First-principles data

## (100)-oriented Nb<sub>2</sub>Pd surface (space group #69), t<sub>film</sub> = 5.4 Å
HISS+SOC results
computed band gap: 0.00 eV

## ScTi3In3 (space group P63/m), (0001) surface, 7.0 Å film
HISS results
computed band gap: 0.00 eV

## MgFe2 (space group P63/mmc)
HSE06 results
computed band gap: 0.00 eV

## BeP<sub>2</sub>Si (space group #31)
LDA (VWN) results
computed band gap: 0.25 eV

## Mn2VCo6Ge3 (space group Immm)
rev-vdW-DF2 results
computed band gap: 0.00 eV

## (110)-oriented CuNb<sub>5</sub> surface (space group #123), t<sub>film</sub> = 7.0 Å
HSE06 results
computed band gap: 0.00 eV

## (110)-oriented scandium orthoniobate surface (space group #12), t<sub>film</sub> = 3.7 Å
HSE06 results
computed band gap: 5.66 eV
lab value: bulk ScNbO4 (monoclinic wolframite-type, P2/c): band gap = 4.8 eV (powder, UV-vis diffuse reflectance)

## (11-20)-oriented CaHPZn surface (space group #186), t<sub>film</sub> = 4.0 Å
BLYP results
computed band gap: 2.28 eV

## LiH<sub>4</sub>PCO<sub>3</sub> (space group #14)
M06 results
computed band gap: 8.10 eV

## (10-10)-oriented Al<sub>3</sub>AuSc<sub>2</sub> surface (space group #194), t<sub>film</sub> = 9.3 Å
r2SCAN results
computed band gap: 0.00 eV

## FLaO<sub>3</sub>Si (space group #189)
HSE06 results
computed band gap: 5.28 eV

## K2NiF4-type dicalcium germanate (space group #139)
r2SCAN results
computed band gap: 3.92 eV

## Hf4MoGe3 (space group I4/mcm)
HSEsol results
computed band gap: 0.00 eV

## (100)-oriented Pb<sub>2</sub>SeTe surface (space group #31), t<sub>film</sub> = 9.1 Å
GW (G0W0@r2SCAN) results
computed band gap: 1.63 eV
lab value: bulk PbSe0.5Te0.5 (alloy, Fm-3m): band gap = 0.3 eV (300 K, optical gap)

## Cl<sub>2</sub>CsKO<sub>8</sub> (space group #166)
HSE06 results
computed band gap: 7.87 eV

## AsP<sub>2</sub>Sc<sub>4</sub>Se (space group #123)
LDA results
computed band gap: 0.00 eV